Simulation summary

When the (0001) surface of Ge2As2Te5 in P-3m1 is calculated with r²SCAN+rVV10, the surface formation energy is 0.17 J m⁻².
When HfH2S in P-3m1 (temperature: 600, bands: hse06, carriers: electrons, doping: 19) is calculated with strained cells' stresses (r²SCAN+rVV10), the longitudinal elastic modulus (AMSET input) is 103 GPa.
We ran r²SCAN on WGeAs in C2/m and found that its bulk elastic modulus is 160 GPa.
When YScZn in Pnma is calculated with r²SCAN+rVV10, the ρ is 4.84 g/cm3, the decomposition energy (negative if stable) is 3 meV per atom, the cohesive energy of the solid is 3.69 eV per atom and the density of states at the Fermi energy is 0.25 per eV per atom.
We ran r²SCAN on Mg3Ir2P2 in Cmcm and found that its E_f is -0.66 eV per atom.
When Ag2CdSiTe4 in I-42m is calculated with r²SCAN with independent particles and HSE06's gap, at long wavelengths, the long-wavelength birefringence in the independent-particle approximation is 0.064 and the independent-particle refractive index in the long-wavelength limit is 2.93.
We ran r²SCAN on the beta′-AgZn(1 1 0) surface and found that its work function is 4.66 eV.
Experiment gives ZrGeO4 (I41/a) a volume of 10.41 Å³/atom (diffraction). When scheelite ZrGeO4 is calculated with r²SCAN, at 300 K with vibrations, the equilibrium volume at room temperature (r2SCAN + phonons) is 10.57 Å3/atom.
We ran r²SCAN+rVV10 on the CsSn2Bi2(1 1 6) surface in I4/mmm (remark: perhaps lowered by a distortion) and found that its surface formation energy is 0.30 J m⁻².
Experiment gives Co3B (Pnma) an ordered moment of 1.116 μB (for Co, saturation magnetization) and a saturation moment per atom of 0.84 μB (printed per 3d atom). We ran r²SCAN on Co3B in I-4 and found that its largest atomic magnetic moment is 1.77 μB, its volume magnetization μ_0M is 1.43 T, its abs(P(E_F)) is 61 % and its E(lowest non-FM order) − E(FM) is 80 meV per magnetic atom.
As measured, AgSbTe2 (Fm-3m) has a formation enthalpy of -44.5 kJ/mol, or -0.115 eV/atom (298 K, EMF). When AgSbTe2 in P4/mmm is calculated with r²SCAN+rVV10, the E_f is -0.04 eV per atom.
When delafossite TmAgO2 is calculated with HSE06, the atomic volume is 15.8 Å3/atom.